DFT results

* alpha-LiZnPO4: r2SCANh unit-cell parameter a 17.208 Å, unit-cell edge length b 9.717 Å, cell length c 17.056 Å, interaxial angle β 111.02 °
* BaNd2Ti3O10 (P21/m, No. 11): r²SCAN (remark: it relaxed far from the starting structure; of the electrons alone, at long wavelengths) optical refractive index 2.21, birefringence magnitude 0.0888
* Cs2SO4 (Pnma, No. 62): r2SCAN+D3 volume per atom 19.9 Å³ per atom; vs expt.: volume 20.13 Å³/atom (diffraction)
* fluorite CeO2: r2SCAN+D3 static dielectric constant 27.7; vs expt.: static permittivity 23 (microwave dielectric resonator)